8H-SiC (P63mc) was studied in r2SCAN, where its ε_∞ equals 6.59, its lattice contribution to the permittivity ε_latt equals 3.31, its refractive index (RI) equals 2.57, its Δn equals 0.031, its sub-bandgap reflectance equals 0.193 and its α_e equals 3.21 Å³ per formula unit. As measured, SiC (3C, F-43m) has an electronic permittivity of 6.52 (300 K). As measured, SiC (8-layer polytype, P63mc) has a size of the birefringence of 0.0377 (doped, at 584 nm, interference fringes in a prism). As measured, SiC (hexagonal, P63mc) has a refractive index of 2.68 (single crystal, at 495.9 nm, 298 K).
Within r2SCAN+U, CaFeO₂Cl (C2/m) (at 600 K) is found to have a lattice thermal conductivity of 2.6 W m-1 K-1, a k_L (no isotope scattering) of 2.6 W m-1 K-1, a lattice thermal conductivity at a grain size of 100 nm of 2.2 W m-1 K-1, a thermal diffusivity of the lattice of 1.1 mm²/s, a volumetric heat capacity at constant volume of 2.42 MJ/(m³ K) and a heat-capacity-weighted relative anharmonic linewidth (% of phonon frequency) of 4.6.